DFT results

Formula; Space group; Case; measured; Method; Remark; Result
InGa3As4; Amm2; -; -; GGA-PBEsol; -; "lowest zone-center optical phonon frequency (negative if imaginary) 43.34 cm^-1; κl,avg (300 K) 18.28 W/(m·K); directionally averaged lattice thermal conductivity at room temperature without isotope scattering 18.42 W/(m·K)"
InAlP2; R3m; -; -; HSE06; without LO-TO splitting; highest optical phonon frequency at Γ 450 cm^-1
Mg3ZnO4; Pm-3m; -; -; r²SCAN; -; "lattice constant a 4.218 Å; crystallographic density Dx 4.475 g/cm^3; ⟨dNN⟩ 2.109 Å; smallest first-neighbour distance of magnesium 2.109 Å; maximum first-shell Mg–neighbour separation r_max 2.109 Å"
LiNaSO4; I-4; -; LiNaSO4 (P31c): volume 11.83 Å³/atom (296 K, diffraction); r2SCAN+D3(BJ); -; volume 13.2 Å3/atom
BaTiIrIn; F-43m; -; -; N12; doubtful: the cell is unstable against strain in DFT; "C11 109.5 GPa; C12 80.06 GPa; C44 -155.7 GPa"
MoSbBi; I4/mmm; -; -; r2SCAN+D3(BJ); -; E_form 0.10 eV/atom
TiO; P-62m; -2.4% biaxial strain in the (10-10) plane, other dimensions held; -; MGGAC; -; DOS near EF (about ±0.2 eV) 0.082 states/eV per atom
lead iron niobium oxide (Pb₂FeNbO₆); P4/mmm; -; PbFe0.5Nb0.5O3 (alloy, rhombohedral perovskite, R3): ordered moment 2.55 μB (polycrystal, for Fe, 4.2 K, neutron diffraction); r2SCAN+rVV10; -; "DOS near EF (about ±0.2 eV) 0.117 states/eV per atom; spin polarisation near the Fermi level -57.71 %; largest atomic spin magnetic moment 3.983 Bohr magnetons"
Hf₃BN; R3m; -; -; HISS; -; calculated energy gap 0.00 eV
B2NP; Pmn21; at 3 GPa; -; r²SCAN; without LO-TO splitting; highest optical phonon frequency at Γ 1004 cm^-1
SbS₂; C2/m; -1% biaxial strain parallel to (001); -; PET-MAD-S 1.6+D3(BJ) (machine-learned potential); -; volume 22.7 Å3/atom
Ba3SrNb2O9; P-3m1; -1.2% biaxial strain in the (0001) plane; -; GGA-PBEsol; -; "lowest zone-center optical phonon frequency (negative if imaginary) -101.2 cm^-1; average ε∞ 4.573; direction-averaged n(0) 2.139; birefringence Δn (ne − no) -0.110"
barium magnesium thallium chloride (BaMgTl₂Cl₆); R3̄; -; -; r²SCAN; -; static εr 11.2
sodium indium sulfide (NaInS₂); P3̄m1; -; -; WC; -; me* 0.18 m0
yttrium copper germanide (YCu₃Ge); P4mm; -; -; GGA-PBEsol; -; bulk modulus B0 115 GPa
gallium aluminum antimonide (Ga₂Al₃Sb₅); R3m; at a pressure of 4 GPa; -; r²SCAN; doubtful; static εr 12.4
Cs₂PoBr₂Cl₄; I4/mmm; -; -; HISS; doubtful: it includes the strain energy of another functional's geometry; enthalpy of mixing ΔH_mix from the Fm3̄m end members Cs₂PoBr₆ and Cs₂PoCl₆ 2.422 meV per atom
Ag₂CuAsSe₄; I4̄; -; -; GGA-PBEsol; -; E_form -0.06 eV/atom
lithium barium silver phosphide (LiBa₂AgP₂); P6̄m2; -; -; revM06; -; calculated energy gap 2.40 eV
BaAgSnSb; Cmcm; -; -; MACE-MPA-0 (machine-learned potential); without LO-TO splitting; highest optical phonon frequency at Γ 150 cm^-1
V; Im-3m; +0.75% uniaxial strain along [111]; -; r²SCAN; -; "ρλ along the c-axis 3.470 10⁻¹⁶ Ω m²; total energy per atom referenced to zero strain 0.223 meV per atom; uniaxial stress (tension positive) 0.466 GPa"
Nb₂Co₃Cu intermetallic; R3̄m; -; -; GGA-PBEsol; -; lowest zone-center optical phonon frequency (negative if imaginary) -92.97 cm^-1
infinite-layer CaCuO₂; -; [110] axis strained uniaxially by -0.75%; -; rMS-RPBEl; -; volume 12.2 Å3/atom
Sr₈RuIr₃ intermetallic; Pm3̄m; uniaxial [111] strain of +2%, laterally clamped; -; HSE06; -; "DOS near EF (about ±0.4 eV) 0.607 states/eV per atom; total energy per atom referenced to zero strain 1.643 meV per atom; uniaxial stress (tension positive) 0.842 GPa"
HfTaNi4Si4; Cmmm; -; -; MS0; -; volume 12.8 Å3/atom
wurtzite cadmium selenide; -; +1.12% [11̄00]/[0001] shear strain; -; GGA-PBEsol; without LO-TO splitting; highest optical phonon frequency at Γ 184 cm^-1
Ag2GeTe2S; Cmc21; at 2 GPa; -; r²SCAN; -; "lattice constant a 12.99 Å; b-axis length 7.320 Å; c 6.777 Å; crystallographic density Dx 5.932 g/cm^3; ⟨dNN⟩ 2.443 Å; smallest first-neighbour distance of germanium 2.299 Å"
Hf₃Ti₃MoW₂Cu₃; Imm2; -; -; GGA-PBEsol; -; "DOS near EF (about ±0.4 eV) 0.733 states/eV per atom; modulus of rigidity (Hill average) 64.22 GPa; Hill-averaged Young's modulus 170.8 GPa; max. Γ phonon freq. (computed cell) 251.3 cm^-1; enthalpy of mixing ΔH_mix from the F4̄3m end members HfTiMoCu and HfTiWCu -0.926 meV per atom; Poisson's ratio (Voigt–Reuss–Hill average) 0.330"
sodium copper gold carbide (Na₃Cu₂AuC₆); C2/m; -; -; optB88-vdW; -; volume 17.3 Å3/atom
Sn₃Ge₄C; P3m1; uniaxial [0001] strain of +2%, laterally clamped; -; GGA-PBEsol; without LO-TO splitting; highest optical phonon frequency at Γ 544 cm^-1
barium iridium hydride (Ba₂IrH₅); I4mm; -; -; HSE06; -; calculated energy gap 0.73 eV
Lu₂Cl₃I₃; P6̄; at the lattice parameters of La₂Cl₃I₃; -; DD-RSH-CAM; -; calculated energy gap 4.85 eV